rhombohedral CeC3O6H3 [R3m, rhombohedral], biaxially strained by +1% in the (0001) plane
functional: PBEsol
unit-cell edge length a: 10.76 angstrom
c: 4.015 angstrom
ρ: 3.407 g/cm³
average nearest-neighbor distance ⟨dNN⟩: 1.291 angstrom
shortest C–X distance (X in the first shell): 1.113 angstrom
maximum distance from C to its first-shell neighbors: 1.113 angstrom
lab value: unstrained CeC3O6H3 (R3m): a = 10.706, c = 4.12 Å (296 K, diffraction)

monoclinic Ag2AsO3F [C2/c, monoclinic], uniaxial strain ∥ [100]: -4.5%
functional: PBEsol
unit-cell edge length a: 9.328 angstrom
lattice parameter b: 5.521 angstrom
c: 15.38 angstrom
ρ: 6.032 g/cm³
average nearest-neighbor distance ⟨dNN⟩: 1.879 angstrom
shortest Ag–X distance (X in the first shell): 2.261 angstrom

ε-Cu3Sn [Pmmn, orthorhombic], biaxially strained by +3.6% in the (001) plane
functional: PBEsol
unit-cell edge length a: 4.417 angstrom
lattice parameter b: 5.640 angstrom
c: 4.561 angstrom
ρ: 9.043 g/cm³
average nearest-neighbor distance ⟨dNN⟩: 2.591 angstrom
shortest Sn–X distance (X in the first shell): 2.669 angstrom
lab value: Cu3Sn (Pmmn): a = 4.32, b = 5.49, c = 4.74 Å (diffraction, on the paper's own axes); unstrained Cu3Sn (orthorhombic Cu3Ti type, Pmmn): density = 8.9 g/cm³

SnSTe [P21/m]
functional: PBE+D3(BJ)
unit-cell edge length a: 6.098 angstrom
lattice parameter b: 3.873 angstrom
c: 6.741 angstrom
ρ: 5.811 g/cm³
average nearest-neighbor distance ⟨dNN⟩: 2.718 angstrom
∠(a, c) of the conventional cell: 92.33 deg

monoclinic Rb12IClBr10 [C2/m, monoclinic], at a pressure of 4.5 GPa
functional: r2SCAN
unit-cell edge length a: 17.50 angstrom
lattice parameter b: 7.825 angstrom
c: 11.05 angstrom
ρ: 4.593 g/cm³
average nearest-neighbor distance ⟨dNN⟩: 3.346 angstrom
shortest I–X distance (X in the first shell): 3.462 angstrom

monoclinic Y2ScInN4 [Cm, monoclinic], biaxially strained by -2% in the (001) plane
functional: PBEsol
unit-cell edge length a: 10.80 angstrom
lattice parameter b: 3.277 angstrom
c: 5.857 angstrom
ρ: 6.375 g/cm³
average nearest-neighbor distance ⟨dNN⟩: 2.264 angstrom
shortest In–X distance (X in the first shell): 2.278 angstrom

Ru2PtNi [P3m1]
functional: PBE
unit-cell edge length a: 2.723 angstrom
c: 8.514 angstrom
ρ: 13.84 g/cm³
average nearest-neighbor distance ⟨dNN⟩: 2.589 angstrom

monoclinic Mg3MnSi2O8 [P2_1/c, monoclinic]
functional: PBE+U
unit-cell edge length a: 4.854 angstrom
lattice parameter b: 10.37 angstrom
c: 7.774 angstrom
∠(a, c) of the conventional cell: 128.2 deg

monoclinic TiIr2PtSi4 [Pm, monoclinic], uniaxial strain ∥ [010]: -2%
functional: r2SCAN
unit-cell edge length a: 5.776 angstrom
lattice parameter b: 3.610 angstrom
c: 6.068 angstrom
ρ: 10.08 g/cm³
average nearest-neighbor distance ⟨dNN⟩: 2.414 angstrom
shortest Ti–X distance (X in the first shell): 2.584 angstrom

chalcopyrite magnesium silicon phosphide, uniaxial strain ∥ [001]: +0.8%
functional: PBEsol
unit-cell edge length a: 5.718 angstrom
c: 10.16 angstrom
ρ: 2.287 g/cm³
average nearest-neighbor distance ⟨dNN⟩: 2.323 angstrom
shortest P–X distance (X in the first shell): 2.250 angstrom
maximum distance from P to its first-shell neighbors: 2.250 angstrom
lab value: unstrained MgSiP2 (chalcopyrite, I-42d): a = 5.72, c = 10.12 Å (298 K), density = 2.296 g/cm³ (X-ray)

hexagonal GST-147, biaxially strained by -1% in the (0001) plane
functional: rVV10
unit-cell edge length a: 4.334 angstrom
c: 24.20 angstrom
ρ: 6.128 g/cm³
average nearest-neighbor distance ⟨dNN⟩: 3.062 angstrom
shortest Sb–X distance (X in the first shell): 3.046 angstrom
maximum distance from Sb to its first-shell neighbors: 3.240 angstrom
lab value: unstrained GeSb4Te7 (hexagonal, P-3m1): a = 4.21, c = 23.65 Å; unstrained GeSb4Te7 (trigonal, P-3m1): density = 6.503 g/cm³ (calculated from lattice parameters)

trigonal Si3C2Sn [P3m1, trigonal], at a pressure of 6 GPa
functional: rev-vdW-DF2
unit-cell edge length a: 3.041 angstrom
c: 10.43 angstrom
ρ: 4.512 g/cm³
average nearest-neighbor distance ⟨dNN⟩: 2.004 angstrom
shortest C–X distance (X in the first shell): 1.861 angstrom
maximum distance from C to its first-shell neighbors: 1.896 angstrom

In8P5As3 [Pm]
functional: PBE
unit-cell edge length a: 6.993 angstrom
lattice parameter b: 8.528 angstrom
c: 7.382 angstrom
ρ: 4.896 g/cm³
average nearest-neighbor distance ⟨dNN⟩: 2.594 angstrom
∠(a, c) of the conventional cell: 90.01 deg

Sc2InAlN4 [R-3m], +1% uniaxial strain along [0001]
functional: PBEsol
unit-cell edge length a: 3.139 angstrom
c: 30.67 angstrom
ρ: 5.478 g/cm³
average nearest-neighbor distance ⟨dNN⟩: 2.194 angstrom
shortest Sc–X distance (X in the first shell): 2.212 angstrom
maximum distance from Sc to its first-shell neighbors: 2.235 angstrom

hcp cobalt
functional: PBEsol
unit-cell edge length a: 2.454 angstrom
c: 3.961 angstrom
ρ: 9.472 g/cm³
average nearest-neighbor distance ⟨dNN⟩: 2.435 angstrom
shortest Co–X distance (X in the first shell): 2.435 angstrom
maximum distance from Co to its first-shell neighbors: 2.454 angstrom
lab value: a = 2.51, c = 4.1 Å (α, hcp), density = 8.9 g/cm³ (hexagonal, 298 K)

tetragonal KCoMnAs2 [I-4m2, tetragonal]
functional: PBEsol
unit-cell edge length a: 3.775 angstrom
c: 13.60 angstrom
ρ: 5.189 g/cm³
average nearest-neighbor distance ⟨dNN⟩: 2.534 angstrom